Calculated properties

Sr4SnP (P4/mmm, No. 123) | DFT-PBEsol | bulk modulus: 32 GPa
RbK2LaCl6 (R3, No. 146), +4.5% axial strain along [0001] at fixed cross-section | DFT-PBEsol | calculated smallest direct gap: 4.800 eV
Pd5Mg (Cmmm) | DFT-PBEsol (remark: without LO-TO splitting) | highest zone-center phonon: 272 cm-1
HgMoO4 (C2/c), +2.4% biaxial strain in the (100) plane | MACE-MPA-0 (machine-learned potential) | volume: 15 Å³/atom [experiment: unstrained HgMoO4 (C2/c): volume = 13.58 Å³/atom (diffraction)]
AgYScAl (F-43m, No. 216) | rSCAN | density of states within about 0.2 eV of the Fermi level: 0.655 states/eV per atom | mean Fermi velocity: 3.338 10⁵ m/s
NaLiHfF6 (P312, No. 149) | rSCAN (remark: doubtful: it includes the strain energy of another functional's geometry) | formation energy: -3.7 eV/atom
LiCdPTe4 (I-4, No. 82), -2.4% [110] uniaxial strain | HSE12 | calculated band gap: 1.7 eV
CaZrIr2 (P4/mmm, No. 123), under biaxial strain of -1.5% in the (001) plane | r²SCAN+SOC | volume: 18 Å³/atom
CuScTe2 (I-42d, No. 122) | SCAN+rVV10 | calculated smallest direct gap: 1.300 eV
VRuIr2O8 (Immm, No. 71) | DFT (r2SCAN) (remark: without LO-TO splitting) | highest zone-center phonon: 722 cm-1
Ti4PdHg (P4/mmm, No. 123), in the Zr4PdHg lattice | DFT (r2SCAN) (remark: without LO-TO splitting) | highest zone-center phonon: 224 cm-1
ordered Ta0.5Nb1.5Ni (Amm2, No. 38), under biaxial strain of -1.6% in the (100) plane | vdW-DF2 | density of states within about 0.2 eV of the Fermi level: 0.822 states/eV per atom
ScVB4 (P6/mmm, No. 191) | DFT (r2SCAN) | resistivity from phonons at 300 K (in the basal plane): 8.922 μΩ cm | resistivity from phonons at 300 K (along c): 19.16 μΩ cm | electron-phonon coupling constant λ: 0.214 | electrons' mean free path at 300 K: 17.91 nm
MnCu8 (I4/mmm, No. 139), in the MnPt8 lattice | hybrid DFT (HSE06) | density of states within about 0.2 eV of the Fermi level: 0.296 states/eV per atom | spin polarisation near the Fermi level: -5.13 % | largest spin moment on one atom: 4.622 μB
BaLaTi2O5 (P4/mmm, No. 123) | PBEsol+DMFT | calculated band gap: 0.0 eV
In3Ga2As2Sb3 (R3m, No. 160) | PET-MAD-S 1.6+D3(BJ) (machine-learned potential) | formation energy: -0.3 eV/atom